First-principles data

full-Heusler LiPd2Ge by PET-OMAD-S (machine-learned potential) (remark: without LO-TO splitting) → top zone-centre optical mode 411 cm-1
Be [P63/mmc], at 4.5 GPa by PET-OMAD-S (machine-learned potential) (remark: without LO-TO splitting) → top zone-centre optical mode 738 cm-1
W7Ta [Pm-3] by PBEsol (remark: without LO-TO splitting) → top zone-centre optical mode 243 cm-1
Ga3NP2 [I-4m2], +1.5% biaxial strain in the (001) plane by PBEsol (remark: without LO-TO splitting) → top zone-centre optical mode 464 cm-1
NbCo2Al [P4/mmm] by SevenNet-0 (machine-learned potential) (remark: without LO-TO splitting) → top zone-centre optical mode 272 cm-1
HfWN2 [P-6m2] by PBEsol (remark: without LO-TO splitting) → top zone-centre optical mode 591 cm-1
ZrLi [Pm-3m] by r²SCAN (remark: without LO-TO splitting) → top zone-centre optical mode 400 cm-1
InPS4 [I-4] by r²SCAN (remark: without LO-TO splitting) → top zone-centre optical mode 546 cm-1
δ-HfN by r²SCAN (remark: without LO-TO splitting) → top zone-centre optical mode 493 cm-1
zinc-blende InP [F-43m], +1% uniaxial strain along [111] by PBEsol (remark: without LO-TO splitting) → top zone-centre optical mode 295 cm-1; vs experiment: unstrained InP (zinc blende (B3), F-43m): highest zone-centre phonon = 306.9 cm⁻¹ (confocal micro-Raman)
InBN2 [P-4m2] by PBEsol (remark: without LO-TO splitting) → top zone-centre optical mode 881 cm-1
TaMo2 [Fmmm] by PET-OMAD-S (machine-learned potential) (remark: without LO-TO splitting) → top zone-centre optical mode 230 cm-1
ZrHfN2 [P-6m2] by PBEsol (remark: without LO-TO splitting) → top zone-centre optical mode 653 cm-1
Li2O [Fm-3m], at 2.5 GPa by PBEsol (remark: without LO-TO splitting) → top zone-centre optical mode 554 cm-1; vs experiment: Li2O (antifluorite, Fm-3m) at ambient pressure: highest zone-centre phonon = 520 cm⁻¹ (powder, Raman spectroscopy)
AlBNP [P3m1], -0.5% uniaxial strain along [1-100] by PET-MAD-S 1.6+D3(BJ) (machine-learned potential) (remark: without LO-TO splitting) → top zone-centre optical mode 811 cm-1
HfZrCSi [P4/mmm] by r²SCAN (remark: without LO-TO splitting) → top zone-centre optical mode 468 cm-1
Ta2Co [I4/mcm] by PET-OMAD-S (machine-learned potential) (remark: without LO-TO splitting) → top zone-centre optical mode 289 cm-1
Ca2PBr [R-3m] by PBEsol (remark: without LO-TO splitting) → top zone-centre optical mode 265 cm-1
Y2InN3 [P-3m1] by optB88-vdW (remark: without LO-TO splitting) → top zone-centre optical mode 552 cm-1
RuIrNiAl3 [P4mm] by PET-OMAD-S (machine-learned potential) (remark: without LO-TO splitting) → top zone-centre optical mode 398 cm-1
ZrMoNb2N4 [P-6m2] by PBEsol (remark: without LO-TO splitting) → top zone-centre optical mode 652 cm-1
CsCl-type CoAl by EAM (force field) (remark: without LO-TO splitting) → top zone-centre optical mode 373 cm-1
tetragonal PtS, at 5 GPa by PBEsol (remark: without LO-TO splitting) → top zone-centre optical mode 498 cm-1
α-CsCl, at 6 GPa by PET-OMAD-S (machine-learned potential) (remark: without LO-TO splitting) → top zone-centre optical mode 154 cm-1; vs experiment: CsCl (Pm-3m): highest zone-centre phonon = 101 cm⁻¹ (film, far-infrared transmission)
Ga4PAs3 [P-43m] by PET-OMAD-S (machine-learned potential) (remark: without LO-TO splitting) → top zone-centre optical mode 332 cm-1
HfVNbN3 [I4mm] by MACE-MPA-0 (machine-learned potential) (remark: not the ground state; without LO-TO splitting) → top zone-centre optical mode 620 cm-1
CoCuAl2 [Fm-3m] by r²SCAN (remark: without LO-TO splitting) → top zone-centre optical mode 337 cm-1
B1 TiC, at 6 GPa by GFN1-xTB (tight binding) (remark: without LO-TO splitting) → top zone-centre optical mode 403 cm-1
cubic antiperovskite MgCNi3, +2% biaxial strain in the (001) plane by PBEsol (remark: without LO-TO splitting) → top zone-centre optical mode 657 cm-1
NaNGeO [R3m] by vdW-DF2 (remark: without LO-TO splitting) → top zone-centre optical mode 902 cm-1
KNO3 [R3m], at 4 GPa by PBEsol (remark: without LO-TO splitting) → top zone-centre optical mode 1373 cm-1
TiRu3Al2 [P-3m1] by PBEsol (remark: without LO-TO splitting) → top zone-centre optical mode 350 cm-1